r²SCAN+rVV10 predicts that Li4In3Ga (space group P4/mmm) (remark: doubtful: it includes the strain energy of another functional's geometry) has a ΔHf of -0.31 eV per atom.
LDA gives beta-Nb2N (remark: doubtful: it includes the strain energy of another functional's geometry) a ΔHf of -1.36 eV per atom. When it is measured, the formation enthalpy is -255.6 kJ/mol (298.15 K, combustion bomb calorimetry).
RPA@r²SCAN predicts that Mo3N2 (space group R-3m) has a ΔHf of -0.35 eV per atom.
OFR2 gives BaAu2B2 (space group I4/mmm) (remark: doubtful: it includes the strain energy of another functional's geometry) a ΔHf of 0.18 eV per atom.